Computed values

Calculations on ScOI (C2/m) with r2SCAN+D4, averaged at 300 K yield an average effective mass of holes of 0.79 mₑ.

With HSE06, we obtain for Sr2SbBr (R-3m) a theoretical min. direct gap of 1.61 eV.

With r2SCAN, averaged at 300 K, we obtain for potassium metagallate (R-3m) an average effective mass of holes of 2.05 mₑ.

With Boltzmann equation in r2SCAN, we obtain for LiSiB (F-43m) a directionally averaged lattice contribution to the thermal conductivity at 300 K (DFT, r2SCAN) of 44.47 W/m·K.

Calculations on α-LiGaO2 (R-3m) with HSE06 yield a mean atomic volume of 8.8 Å³/atom. Measurements on LiGaO2 (Pna21) find a volume of 10.75 Å³/atom (diffraction).

Calculations on L12 LuAl3 (Pm-3m) with r2SCAN yield a ΔE_f of -0.45 eV atom⁻¹.

Calculations on Cs2InAlF6 (Fm-3m) with r2SCAN yield a calculated density of 4.74 g/cm³, a decomposition energy (negative if stable) of 35 meV/atom and a cohesive energy of 4.42 eV atom⁻¹.

Calculations on caesium lead iodide (Cmcm) with r2SCAN+rVV10, averaged at 300 K yield an average effective mass of holes of 0.59 mₑ.

Calculations on cubic rubidium tribromoplumbate (Pm-3m) with r2SCAN+rVV10 yield a calculated density of 4.37 g/cm³, a decomposition energy (negative if stable) of 85 meV/atom and a cohesive energy of 3.05 eV atom⁻¹.

Calculations on B1 thorium monoarsenide with PBEsol, at 300 K with vibrations yield a PBEsol volume at 300 K including vibrational effects of 26.43 Å³/atom. As measured, ThAs (Fm-3m) has a volume of 26.62 Å³/atom (diffraction).

With r2SCAN, we obtain for cubic lithium zinc antimonide a ΔE_f of -0.45 eV atom⁻¹.

Calculations on Li2CdZnP2 (R3m) with r2SCAN yield a mean atomic volume of 17.2 Å³/atom.

Calculations on AsTe (Fm-3m) with r2SCAN+rVV10 yield a total magnetic moment per atom of 0.00 μ_B/atom.

Calculations on rubidium fluosilicate (P-3m1) with PBEsol yield a static dielectric constant ε_0 of 7.0.

With r2SCAN+D4, averaged at 300 K, we obtain for beta-hafnium chloronitride an average effective mass of holes of 1.31 mₑ.

With r2SCAN, we obtain for YCuS2 (P3m1) a theoretical energy band gap of 1.58 eV.

With r2SCAN, we obtain for zirconium thallium carbide (P6_3/mmc) a ΔE_f of -0.75 eV atom⁻¹.

With PBEsol, we obtain for zinc hexafluorostannate (Fm-3m) a high-frequency relative permittivity of 2.23, a minimum optical phonon frequency at q = 0 of -56 cm^-1 and an ω_max(Γ) with LO–TO splitting of 634 cm^-1.

With PBE0, we obtain for caesium hexafluoroaluminate (Fm-3m) a theoretical min. direct gap of 9.20 eV and a calculated density of 4.41 g/cm³.

Calculations on K4CdP2 (R-3m) with r2SCAN+rVV10 yield a calculated density of 2.22 g/cm³, a decomposition energy (negative if stable) of -46 meV/atom and a cohesive energy of 2.19 eV atom⁻¹.

Calculations on Ta4NiSi (P4/mcc) (wavelength: 633, thickness: 10) with r2SCAN, for the best-conducting or the mean polarisation yield a lowest plasmon energy for the most conductive or the average polarisation of 21.40 eV.

With r2SCAN+rVV10, we obtain for Hg3ZnTe4 (P-43m) a ΔE_f of -0.25 eV atom⁻¹.

Calculations on perovskite LiNiH3 with r2SCAN yield a ΔE_f of -0.29 eV atom⁻¹.

Calculations on ErPtSi (Pnma) with r2SCAN yield an RMS Fermi velocity v_F,rms of 5.66 10⁵ m/s.

Calculations on ZrAl (P4/mmm) with PBE yield a ΔE_f of -0.44 eV atom⁻¹. Experiment gives ZrAl (Cmcm) a formation enthalpy of -85 kJ/mol.

Calculations on Pt5TlSi (P4/mmm) with r2SCAN yield a total magnetic moment per atom of 0.00 μ_B/atom.

With Boltzmann equation in PET-MAD (on a structure that the potential relaxed and DFT didn't), we obtain for NaLiS (P4/nmm) (temperature: 300) a mean phonon thermal conductivity κ_ph at 300 K from the Peierls-Boltzmann equation with a learned interatomic potential of 3.90 W/m·K, a κ_L along the highest-κ_L direction (BTE, MLIP, 300 K) of 4.10 W/m·K, a lowest principal lattice thermal conductivity (LTC) at 300 K from a phonon BTE calculation with a machine learning potential (MLP) of 3.60 W/m·K, a κ_L,max/κ_L,min at 300 K (MLIP, BTE) of 1.15, an average isotopically pure lattice thermal conductivity at 300 K (BTE, machine-learning potential) of 4.00 W/m·K and a phonon ⟨Γ/ω⟩ at 300 K (MLIP, BTE) of 3.0 %.

With r2SCAN, of the electrons alone, at long wavelengths, we obtain for KZnAs (P63/mmc) an optical birefringence of 1.122 and a refractive index (RI) of 2.876.

Calculations on BaAgP (P6_3/mmc) with Boltzmann equation in r2SCAN yield a mean κ_lat at T = 300 K obtained by solving the phonon Boltzmann equation with r2SCAN force constants of 3.74 W/m·K, a lattice thermal conductivity anisotropy κ_max/κ_min at 300 K (r2SCAN) of 1.1, a lattice thermal conductivity along the least conductive direction at 300 K (r2SCAN) of 3.65 W/m·K and an average phonon linewidth-to-frequency ratio at 300 K from the Boltzmann transport equation with r2SCAN of 1.4 %.

Calculations on the (21-31) surface of Sc5Pt9Si7 (P-6) with r2SCAN yield a surface energy of 1.64 J m-2.

Calculations on L10 CoNi with r2SCAN yield a total magnetic moment per atom of 1.29 μ_B/atom. In experiments on CoNi (alloy, Fm-3m), the saturation moment per atom is 1.235 μB (magnetic induction).

Calculations on barium yttrium niobate (I4/m) with r2SCAN yield a ΔE_f of -3.40 eV atom⁻¹.